Simulation summary

PbRuO3 [Pm-3m, cubic] by revPBE -> D(E) averaged from about 0.2 eV below to about 0.2 eV above E_F 0.428 states/eV per atom, spin polarization near the Fermi level -15.74 %, largest on-site spin moment 1.143 Bohr magnetons
GeSb2S4 [R-3m, rhombohedral] by PET-OMat-S (machine-learned potential) (remark: doubtful: it includes the strain energy of another functional's geometry) -> relative total energy (R3m phase taken as zero) 174.9 meV atom⁻¹
MnVCS [P3m1, trigonal], -1.2% (0001) biaxial strain by PET-OMat-S (machine-learned potential) -> cell volume per atom 11.1 Å³ per atom
ordered MnP0.5As0.5 [Pmc2_1, orthorhombic], -0.75% (001) biaxial strain by DFT-PBE -> D(E) averaged from about 0.2 eV below to about 0.2 eV above E_F 0.544 states/eV per atom, spin polarization near the Fermi level -51.26 %, largest on-site spin moment 1.684 Bohr magnetons, strain energy E_s 1.439 meV atom⁻¹, average in-plane stress (σ_xx + σ_yy)/2 (tensile > 0) -2.119 GPa
cadmium sulphide (CdS) [P6_3mc, hexagonal] by PET-OMat-S (machine-learned potential) -> cell volume per atom 26.1 Å³ per atom; vs observed: CdS (F-43m): volume = 24.81 Å³/atom (diffraction)
ordered Mg0.75Zn0.25O [Pm-3m, cubic] by CHGNet 0.3.0 (machine-learned potential) -> longitudinal sound velocity v_l (polycrystalline) 7.285 km/s, polycrystalline transverse sound velocity 4.064 km/s, elastic Debye temperature θ_D 630.0 K
barium cuprate (BaCuO2) [Pmma, orthorhombic] by DFT-PBEsol -> magnetization M 0.08 Bohr magnetons per atom
ordered Ga0.5Al0.5N [P3m1, trigonal], uniaxial strain ∥ [0001]: +2% by TPSS -> computed E_g 2.51 eV
ThSbTe [P4/nmm, tetragonal], -1% (100) biaxial strain by DFT-r2SCAN -> lattice constant c 9.084 Å, ρ 8.891 g/cc, mean distance to the closest neighbouring atom 3.233 Å, shortest Te–neighbor distance in the first coordination shell 3.290 Å, longest center-to-vertex distance in the Te coordination polyhedron 3.326 Å, lattice strain perpendicular to the (100) planes 1.000 %
CdO [Fm-3m] by DFT-PBEsol -> polycrystalline shear modulus in the Voigt-Reuss-Hill approximation 48.47 GPa, aggregate Young's modulus Y (VRH) 131.1 GPa, elastic constant C11 216.1 GPa, elastic constant C12 113.6 GPa, elastic constant C44 46.70 GPa, Hill-averaged Poisson ratio 0.352
Pb2TiSnO6 [P4/mmm, tetragonal] by SevenNet-l3i5 (machine-learned potential) -> cell volume per atom 13.3 Å³ per atom
LiSbS2 [R3m, rhombohedral] by DFT-PBEsol -> computed E_g 0.89 eV